Computed values

monoclinic PdPtB (P2/m), +2.25% biaxial strain in the (001) plane by PET-OMat-S (machine-learned potential) => energy relative to the unstrained cell 5.878 meV/atom, mean in-plane stress, positive in tension 2.967 GPa
body-centered cubic Ag<sub>3</sub>PO<sub>4</sub>, +0.75% biaxial strain in the (001) plane by DFT (PBEsol) => volume 13.4 Å³ per atom [measured: unstrained Ag3PO4 (P-43n): volume 13.68 Å³/atom (diffraction)]